Calculated properties

When unstrained SiO2 (P42/mnm) is measured, the optical gap is 8.75 eV (single crystal, 290 K, optical absorption threshold).
Task: estimate the HSE06@PBE result for hexagonal SiO2 (silicon(IV) oxide) (P6322) ((0001)-plane biaxial strain: +2.4%, cell clamped out of plane).
Answer: calculated smallest direct gap 7.177 eV

As measured, unstrained SnSe2 (CdI2 type (C6), P-3m1) has a smallest direct gap of 1.62 eV (direct transition, optical absorption).
Q: What does GW (G0W0@PBE) give for 1T-stannic selenide (P-3m1) ((0001) plane strained biaxially by +1.2%)?
A: The calculated smallest direct gap is 1.025 eV.

Task: estimate the GW (G0W0@LDA) result for cubic HfSiO4 (hafnium(IV) silicate) (F-43m) ((001)-plane biaxial strain: +2%, cell clamped out of plane).
Answer: calculated smallest direct gap 7.175 eV

Task: estimate the HSE06 hybrid DFT result for KTaO2S (P4/mmm) (at 20 GPa).
Answer: calculated smallest direct gap 1.361 eV

Task: estimate the DFT (PBE) result for BaCaHf2O6 (P4/mmm).
Answer: calculated smallest direct gap 3.933 eV

Q: What does DFT (PBEsol) give for sinoite (disilicon dinitride oxide) ((001) plane strained biaxially by -1.6%)?
A: The calculated smallest direct gap is 5.175 eV.

Task: estimate the HSE06@PBE result for monoclinic Y2GeO5 (yttrium oxyorthogermanate) (C2/c).
Answer: calculated smallest direct gap 5.912 eV

In experiments on NiF2 (P42/mnm), the band gap is 9.0 eV.
Q: What does DFT (PBE) give for rutile-type nickelous fluoride?
A: The calculated smallest direct gap is 1.396 eV.

Q: What does HSEsol give for orthorhombic SrSnS3 (Pnma) (+4.5% strain along [100], no Poisson relaxation) (remark: doubtful: the step to a band edge, which was taken from another method's bands, may not hold here)?
A: The calculated smallest direct gap is 1.892 eV.

Task: estimate the PBE0 result for trigonal ScGaAl2N4 (P3m1) ((0001) plane strained biaxially by -1.5%).
Answer: calculated smallest direct gap 5.074 eV

Q: What does PBE+D3(BJ) give for trigonal SnSSe (P-3m1) ((0001) plane strained biaxially by -2.4%)?
A: The calculated smallest direct gap is 1.108 eV.

Q: What does HSE06@PBE give for trigonal In4SeS3 (P-3m1) ((0001) plane strained biaxially by +2%)?
A: The calculated smallest direct gap is 1.041 eV.

Task: estimate the r²SCAN0 result for orthorhombic Sc3BN4 (Cmc21).
Answer: calculated smallest direct gap 3.400 eV

Q: What does GW (G0W0@PBE) give for trigonal CdSiMoO6 (P312) (under uniaxial strain of +3.6% in the [1-100] direction)?
A: The calculated smallest direct gap is 3.455 eV.

As measured, HfO2 (monoclinic, P21/c) at ambient pressure has a smallest direct gap of 5.61 eV (powder, 300 K, diffuse reflectance).
Task: estimate the revPBE result for OII-hafnium(IV) oxide (P = 3 GPa).
Answer: calculated smallest direct gap 3.439 eV

Task: estimate the r²SCANh result for orthorhombic PbBe4SSe4 (Imm2) (lattice fixed to that of CdBe4SSe4).
Answer: calculated smallest direct gap 1.949 eV

In experiments on unstrained InGaZnO4 (R-3m), the band gap is 3.5 eV (single crystal).
Q: What does DFT (PBE) give for rhombohedral InGaZnO4 (indium gallium zinc oxide) (R3m) ((0001) plane strained biaxially by +0.75%)?
A: The calculated smallest direct gap is 1.108 eV.

Task: estimate the HSE06@PBE result for monoclinic NaSi (sodium monosilicide) (C2/c).
Answer: calculated smallest direct gap 1.802 eV

Q: What does DFT-LDA give for trigonal LuYO3 (P3m1) (lattice fixed to that of LaYO3)?
A: The calculated smallest direct gap is 3.510 eV.

Task: estimate the HSE06@PBE result for orthorhombic CsAu2I3 (Cmcm).
Answer: calculated smallest direct gap 2.371 eV

Task: estimate the DFT-LDA result for tetragonal KNaSe (P4/nmm) (lattice fixed to that of NaAgSe).
Answer: calculated smallest direct gap 3.327 eV

Q: What does HSE03 give for tetragonal Sr2ZrTiO6 (P4/mmm) (P = 6 GPa)?
A: The calculated smallest direct gap is 3.519 eV.

Task: estimate the HSEsol result for cubic KBiSn2O6 (Fm-3m).
Answer: calculated smallest direct gap 2.446 eV

Q: What does r2SCAN meta-GGA give for tetragonal Mg3Zn3As4 (P-42m)?
A: The calculated smallest direct gap is 0.394 eV.

Q: What does DFT (PBE) give for orthorhombic Cd4ZnSe5 (Imm2)?
A: The calculated smallest direct gap is 0.554 eV.

Q: What does HSE06@PBE give for GaAl2Sb2As (Imm2)?
A: The calculated smallest direct gap is 1.028 eV.

Q: What does mBJ give for monoclinic SnSi2Se6 (C2)?
A: The calculated smallest direct gap is 1.380 eV.

Q: What does vdW-DF-cx give for tetragonal Hf3SnO8 (P-4m2)?
A: The calculated smallest direct gap is 2.840 eV.

Q: What does HSE06 hybrid DFT give for hexagonal In2SeS (P-6m2)?
A: The calculated smallest direct gap is 1.350 eV.

Task: estimate the r²SCAN+D4 result for GaAlSb2 (Pmn21).
Answer: calculated smallest direct gap 1.220 eV

Task: estimate the HSE06@PBE result for trigonal HfSnSe4 (P-3m1) ((0001) plane strained biaxially by +1.6%).
Answer: calculated smallest direct gap 1.751 eV

Q: What does GW (G0W0@PBE) give for trigonal AlB3N3P (P3m1)?
A: The calculated smallest direct gap is 2.469 eV.